DFT results

When Li2MgSnSe4 (orthorhombic) is measured, the density is 3.867 g/cm³ (calculated from X-ray cell).
Task: estimate the r2SCAN+rVV10 result for tetragonal Li2MgSnSe4 [I-42m].
Answer: volumetric mass density 3.90 g/cm³, formation energy with respect to competing phases 5 meV/atom and cohesive energy 3.50 eV/atom

Q: What does HSE06 give for monoclinic ordered Rb0.5Na0.5VO3 [C2/c]?
A: The calculated minimum direct energy gap is 4.87 eV.

Task: estimate the r²SCAN result for trigonal NaRa2OsO6 [P-3m1].
Answer: ΔEf -2.1 eV/atom

Q: What does r2SCAN+rVV10 give for tetragonal K2TcOCl4 [P4/mmm]?
A: The volumetric mass density is 2.89 g/cm³, the formation energy with respect to competing phases is 43 meV/atom and the cohesive energy is 3.89 eV/atom.

Q: What does r²SCAN give for orthorhombic Ce2Ni3Si5 [Ibam]?
A: The average volume per atom is 16 Å3/atom.

Q: What does r2SCAN+D4 give for orthorhombic selenium(II) bromide (SeBr2) [Pbcn]?
A: The average volume per atom is 30 Å3/atom.

Task: estimate the PBEsol result for tetragonal Sr2Cu2O5 [P4/mmm].
Answer: net magnetic moment μ 0.1 μB/atom

Task: estimate the r2SCAN+U result for tetragonal LiNi2FeO4 [P4_122].
Answer: calculated E_gap 2.2 eV

Q: What does PBE give for hexagonal LiV2B6 [P6/mmm]?
A: The average volume per atom is 8 Å3/atom.

As measured, Cs2AgAuCl6 (Fm-3m) has a volume of 28.53 Å³/atom (diffraction).
Q: What does r2SCAN+rVV10 give for Cs2AgAuCl6 [C2/c]?
A: The average volume per atom is 29 Å3/atom.

Task: estimate the r2SCAN+D4 result for triclinic GaGe2Br7 [P-1].
Answer: E_latt 216.6 kJ mol⁻¹

Q: What does LDA give for CsRb4F5 [C2/m] (compare: mixture)?
A: The calculated Eg (LDA) is 4.48 eV.

Task: estimate the PBE result for orthorhombic Hf3Ir3Ge2 [Cmcm].
Answer: calculated E_gap 0.0 eV

Q: What does PBE give for rhombohedral NbOF [R3m]?
A: The ΔEf is -2.4 eV/atom.

Task: estimate the r2SCAN+U result for Cs2NaMnCl6 [I4/mmm].
Answer: net magnetic moment μ 0.4 μB/atom

In experiments on ZrSiO4 (I41/amd), the shear modulus is 109 GPa (zircon, single crystal, 298 K, isotropic average, nonmetamict) and the Young's modulus is 226 GPa (zircon, ceramic, sintered product).
Q: What does r²SCAN give for zircon-type ZrSiO4?
A: The shear modulus is 106 GPa and the modulus of elasticity is 276 GPa.